DFT results

[r²SCAN] BiSbO₄ in I4₁/a: cell volume per atom = 13.6 Å³ per atom [measured: BiSbO4 (C2/c): volume = 12.86 Å³/atom (293 K, diffraction)]
[r2SCAN+rVV10] BiLu₂AsO₈ in C2: E_f = -2.43 eV per atom
[SevenNet-0 (machine-learned potential)] Ga₂CuLiSe₂S₂ in C2: E_f = -0.75 eV per atom
[r²SCAN] Ga₂Cu₂STe₃ in C2, (001) plane strained biaxially by -1%: minimum optical phonon frequency ω_min at the Γ point (imaginary modes negative) = 62.74 cm^-1